Simulation summary

Q: What does DFT (LDA) give for Sn2SeCTe5 (No. 156) (external pressure of 2 GPa) (remark: doubtful)?
A: The density of states within about 0.2 eV of the Fermi energy is 0.224 states/eV per atom.

Task: estimate the hybrid DFT (HSE06) result for CrCuSeTe (No. 156).
Answer: calculated energy gap 0.00 eV

Q: What does MACE-MPA-0 (machine-learned potential) give for ordered Ga0.5Al0.5N (No. 160) (external pressure of 3 GPa)?
A: The average volume per atom is 11.0 Å3/atom.

Q: What does DFT-PBEsol give for W2MoN3 (Imm2) (+1.2% biaxial strain in the (001) plane)?
A: The average volume per atom is 10.2 Å3/atom.

Task: estimate the DFT-PBE result for CoNi2Cu (P2/m).
Answer: net magnetic moment μ 0.67 μ_B/atom

Q: What does PET-MAD-S 1.6 (machine-learned potential) give for Hf5ZrN6 (No. 10) ([010], [001] shear strain component = +1.12%)?
A: The total energy per atom referenced to zero strain is 0.833 meV per atom and the shearing stress is 1.999 GPa.

Q: What does DFT-PBE give for MgGePBi (R3m) (-1.6% uniaxial strain along [1-100]) (remark: doubtful: the k-mesh, or the interpolation on it, may be too coarse)?
A: The axial stress under uniaxial loading (tensile positive) is -1.344 GPa.

Q: What does DFT-PBEsol give for Mg2LaTaO6 (No. 12)?
A: The calculated energy gap is 3.09 eV.

Task: estimate the PET-OMat-S (machine-learned potential) result for In6PSb5 (No. 115).
Answer: softest optical mode frequency at q = 0 (negative if unstable) 29.56 cm^-1

Q: What does DFT-PBEsol give for Fe2Co3Pt (No. 65) ((100) biaxial strain, ε∥ = +1.6%, ε⊥ = 0)?
A: The mean nearest-neighbour (NN) spacing is 2.444 Å, the minimum first-shell distance around Pt is 2.498 Å and the distance from Pt to its farthest first-shell neighbor is 2.880 Å.

When C (Fd-3m) is measured, the volume is 5.67 Å³/atom (303 K, diffraction).
Q: What does optB86b-vdW give for C (No. 166) (initialized in form 1 of R-3m)?
A: The average volume per atom is 9.0 Å3/atom.

Task: estimate the PBE+D3(BJ) result for ZnSe (No. 194).
Answer: energy relative to zinc blende 249.2 meV per atom

Q: What does PET-OMat-S (machine-learned potential) give for ScBi2FeO6 (No. 146) (remark: not the ground state)?
A: The compression modulus is 103 GPa.

When Ti (alpha, P63/mmc) is measured, the Young's modulus is 105 GPa (polycrystal). When Ti (α, P63/mmc) is measured, the shear modulus is 45.6 GPa.
Q: What does DFT (LDA) give for fcc Ti?
A: The density of states within about 0.2 eV of the Fermi energy is 1.588 states/eV per atom, the average Fermi velocity is 3.765 10⁵ m/s, the modulus of rigidity (Hill average) is 33.71 GPa, the Young's modulus E in the Hill approximation is 92.67 GPa, the second-order elastic constant C11 is 142.3 GPa and the second-order elastic constant C12 is 113.7 GPa.

Task: estimate the DFT-PBEsol result for Li2PtF6 (P42/mnm) (+1% biaxial strain in the (001) plane) (remark: doubtful).
Answer: conduction-band effective mass 2.23 m₀

Task: estimate the DFT (r2SCAN) result for MgTiO3 (No. 148) (keeping the MgSnO3 lattice) (remark: doubtful).
Answer: conduction-band effective mass 3.62 m₀

Q: What does PBE+D4 give for Mg2PCl (P-6m2)?
A: The modulus of rigidity (Hill average) is 18.36 GPa and the Young's modulus E in the Hill approximation is 48.81 GPa.

Task: estimate the RPBE result for Ni3S4 (No. 227) ((001)-plane biaxial strain: -2.4%).
Answer: density of states within about 0.4 eV of the Fermi energy 0.554 states/eV per atom

Q: What does DFT-PBE give for MnRu4 (No. 166)?
A: The average volume per atom is 13.5 Å3/atom.

In the lab, unstrained Ge3N4 (α, P31c) shows a = 8.196, c = 5.93 Å and a density of 5.25 g/cm³.
Task: estimate the DFT (LDA) result for Ge3N4 (P31c) (+3% biaxial strain in the (0001) plane).
Answer: cell parameter a 8.447 Å, unit-cell edge length c 5.817 Å, D_calc 5.061 g/cm3, mean nearest-neighbour (NN) spacing 1.848 Å, minimum first-shell distance around Ge 1.840 Å and distance from Ge to its farthest first-shell neighbor 1.874 Å

Task: estimate the PBE+U result for LiPbVF6 (P-31c).
Answer: formation energy per atom -3.07 eV/atom

Task: estimate the PBE+D2 result for ordered NiGe0.5Si0.5 (No. 25) (under uniaxial strain of +2% in the [100] direction, other dimensions fixed).
Answer: calculated energy gap 0.00 eV

Task: estimate the revPBE result for an atomically thin sheet of ordered W0.5Mo0.5Se2 (+2.25% uniaxial strain along the shortest lattice vector, other dimensions fixed).
Answer: directionally averaged hole effective mass (harmonic mean) 0.513 m₀

As measured, Ag2Y (I4/mmm) has a formation enthalpy of -79.8 kJ/mol, or -0.2757 eV/atom (high-temperature direct synthesis calorimetry).
Task: estimate the DFT (LDA) result for Ag2Y (No. 227).
Answer: formation energy per atom -0.22 eV/atom

Task: estimate the r2SCAN+rVV10 result for TaW2MoS8 (No. 25) (under uniaxial strain of -3% in the [100] direction, other dimensions fixed).
Answer: density of states within about 0.4 eV of the Fermi energy 0.254 states/eV per atom, total energy per atom referenced to zero strain 13.43 meV per atom and axial stress under uniaxial loading (tensile positive) -7.918 GPa

Q: What does DFT (r2SCAN) give for Ag3Cu3Sn2 (No. 6)?
A: The cell parameter a is 4.864 Å, the b-axis length is 4.540 Å, the unit-cell edge length c is 5.988 Å, the D_calc is 9.440 g/cm3, the mean nearest-neighbour (NN) spacing is 2.736 Å and the β (conventional cell) is 90.16 °.

Task: estimate the HSE06@PBE result for T2-MgAl2C2 (No. 164) ((0001)-plane biaxial strain: +1.2%).
Answer: calculated smallest valence-to-conduction band gap at the same k-point 3.777 eV

Task: estimate the PBE+D3(BJ) result for CuGaSSe (No. 187).
Answer: D_calc 5.025 g/cm3, mean nearest-neighbour (NN) spacing 2.345 Å, cell parameter a 3.826 Å, unit-cell edge length c 12.74 Å and average of the 4 shortest interatomic distances from the Cu site 2.366 Å

Task: estimate the DFT-PBE result for CsCl-type PdIn (remark: doubtful).
Answer: D_calc 10.23 g/cm3

Task: estimate the DFT-PBEsol result for TiSi2O6 (C222) (at 2 GPa).
Answer: directionally averaged hole effective mass (harmonic mean) 2.021 m₀

Task: estimate the r2SCAN+D3(BJ) result for GeC (No. 194).
Answer: density of states within about 0.2 eV of the Fermi energy 0.220 states/eV per atom, average Fermi velocity 6.733 10⁵ m/s and ΔE relative to Imm2 543.0 meV per atom

Task: estimate the PET-MAD-S 1.6 (machine-learned potential) result for MgAg2GeTe4 (No. 82) ((001)-plane biaxial strain: -2.4%).
Answer: total energy per atom referenced to zero strain 4.482 meV per atom and mean in-plane stress σ∥ (positive = tensile) -0.952 GPa